scandium yttrium aluminum nitride ScYAl₂N₄ [P4mm] by MACE-MPA-0+D3(BJ) (machine-learned potential) → minimum optical phonon frequency ω_min at the Γ point (imaginary modes negative) -220.5 cm^-1
α-Pt₂Si by DFT (r2SCAN) → minimum optical phonon frequency ω_min at the Γ point (imaginary modes negative) 136.3 cm^-1, 300 K lattice-scattering resistivity in the basal plane 4.655 micro-ohm cm, ρ_c (phonon-limited, 300 K) 3.551 micro-ohm cm, λ_ep 0.266, electronic mean free path ℓ at 300 K 35.81 nm [measured: Pt2Si (I4/mmm): resistivity 35.2 μΩ cm (film, 295 K, four-point probe)]